PET-OMAD-S (machine-learned potential) predicts that NiGe in P2₁3 has a volume per atom of 12.6 Å3/atom. When NiGe (Pnma) is measured, the volume is 13.40 Å³/atom (diffraction).
AM05+SOC gives L12 TiCo₃ (-0.75% (001) biaxial strain) a net spin moment of 0.67 μB/atom.
r2SCAN meta-GGA gives LaYSe4 in C2/m an electron effective mass m* of 0.91 m_e.
HSE06+D3(BJ) gives ordered HfSnSe₂.₅S₁.₅ in Cm a hole effective mass mh* harmonically averaged over directions of 0.593 m_e and a formation energy referenced to the P3m1 phases of HfSnS₄ and HfSnSe₄ of -3.039 meV per atom.
HISS gives ordered In₀.₅Ga₀.₅P₀.₅Sb₀.₅ in P3m1 (applied [0001]–[11̄00] shear of +4.5%) a calculated direct band gap of 0.913 eV, a strain energy of 5.162 meV per atom and a shear stress of 1.371 GPa.
DFT (PBEsol) predicts that Ti₃S in Cmcm has a bulk modulus of 153 GPa.
HSE06 hybrid DFT predicts that Ta4GeSiN2 in P-6m2 has an electronic DOS in a window of about ±0.2 eV centered on the Fermi energy of 0.350 states/eV per atom.
HSE06 hybrid DFT gives SbAsV₂O₈ in P2 a mean bond length between the As site and its 4 nearest neighbours of 1.942 angstrom.